SrPbRu2O6 (#121), biaxially strained by +1% in the (001) plane, cell otherwise fixed by DFT-PBE -> net magnetic moment μ 0.36 μB/atom
Sr2NiMoO6 (I4/m) by PBEsol+U (remark: not the ground state) -> net magnetic moment μ 0.20 μB/atom
FeMn2CSn (#123), at a pressure of 2 GPa by DFT-PBE -> net magnetic moment μ 0.58 μB/atom
Li3V3NbO8 (#12) by PBE+U -> net magnetic moment μ 0.17 μB/atom
NaMnNiF6 (#15) by DFT-r2SCAN -> net magnetic moment μ 0.67 μB/atom
L10 NiFe (P4/mmm) by DFT-r2SCAN -> net magnetic moment μ 1.75 μB/atom; vs experiment: NiFe (alloy, Fm-3m): saturation moment per atom = 1.64 μB (magnetic induction)
VMoCl6 (#162) by optB88-vdW -> net magnetic moment μ 0.46 μB/atom
MnGe3S2Se2 (#44), (001) biaxial strain, ε = -3% by DFT-PBE -> net magnetic moment μ 0.62 μB/atom